* ThO2 in Fm-3m: HSE06 theoretical band-gap energy 6.13 eV; vs experiment: band gap = 5.4 eV (fluorite (cubic), single crystal, spectroscopic ellipsometry)
* orthorhombic Ca2Si in Pnma: r2SCAN fraction of the positive contribution to thermal expansion canceled by modes with negative Grüneisen parameters at 300 K (r2SCAN) 3 %, r2SCAN full-QHA average linear CTE at 300 K 15.3 ppm/K, Young's modulus times the square of the r2SCAN mean linear thermal expansion coefficient at 300 K 12.7 J/(m³ K²)
* BeHg3Te4 in P-43m, No. 215: r2SCAN's bands fitted to HSE06's (with spin-orbit coupling) band gap used in the calculation (HSE06 with spin-orbit coupling) 0.63 eV
* In3Pd4Sr2 in Cmce, No. 64: r2SCAN phonon contribution to the resistivity at T = 300 K along the best-conducting axis 28.57 μΩ cm